{"formula": "MoNb(111) slab", "sg": "Fd-3m, No. 227", "case": "11.1 Å thin film", "xc": "HSE", "computed bandgap [eV]": 0.0}
{"formula": "Al4Pt4Ba(101) slab", "sg": "I4/m, No. 87", "case": "8.2 Å thin film", "xc": "GGA-PBEsol", "computed bandgap [eV]": 0.0}
{"formula": "ordered Cd0.5Hg0.5S0.25Se0.75", "sg": "Amm2, No. 38", "xc": "r²SCAN", "computed bandgap [eV]": 0.2}
{"formula": "ordered Zr0.5Ti1.5CS", "sg": "P3m1, No. 156", "xc": "GGA-PBEsol", "computed bandgap [eV]": 0.0}
{"formula": "ScInTe3", "sg": "Cmc21", "case": "sheet, 1 layer", "xc": "r2SCAN+rVV10", "computed bandgap [eV]": 0.8}
{"formula": "SrTe", "sg": "P63/mmc", "xc": "HSE", "computed bandgap [eV]": 2.6, "observed": "SrTe (Fm-3m): smallest direct gap = 3.6 eV (optical spectroscopy)"}
{"formula": "Al6Au3Co", "sg": "P3m1, No. 156", "xc": "HSE", "computed bandgap [eV]": 0.0}
{"formula": "Fe2Sr2BaO6", "sg": "I4/mmm, No. 139", "xc": "LDA", "remark": "not the ground state", "computed bandgap [eV]": 0.0}
{"formula": "InIrHf", "sg": "P-62m, No. 189", "xc": "vdW-DF3-opt1", "computed bandgap [eV]": 0.0}
{"formula": "AlCu2Ag(110) slab", "sg": "P4mm, No. 99", "case": "10.9 Å thin film", "xc": "HSE", "computed bandgap [eV]": 0.0}
{"formula": "ordered Mg0.5Cd0.5O(010) slab", "sg": "Pmmn, No. 59", "case": "9.0 Å thin film", "xc": "HSE", "computed bandgap [eV]": 2.7}
{"formula": "Au2YbSi2(100) slab", "sg": "I4/mmm, No. 139", "case": "6.4 Å thin film", "xc": "HSE", "computed bandgap [eV]": 0.0}
{"formula": "MoNb2HfC4(010) slab", "sg": "C2/m, No. 12", "case": "7.9 Å thin film", "xc": "HSE", "computed bandgap [eV]": 0.0}
{"formula": "Tl2ZrBr6", "sg": "C2/m", "case": "(001) surface, 12.2 Å film", "xc": "HSE12", "computed bandgap [eV]": 4.1}
{"formula": "rock-salt CrN", "sg": "Fm-3m", "case": "(001) surface, 4.1 Å film", "xc": "LDA (VWN)", "remark": "not the ground state", "computed bandgap [eV]": 0.0}
{"formula": "Cr5W4(110) slab", "sg": "I4/mmm, No. 139", "case": "12.6 Å thin film", "xc": "r2SCAN+rVV10", "computed bandgap [eV]": 0.0}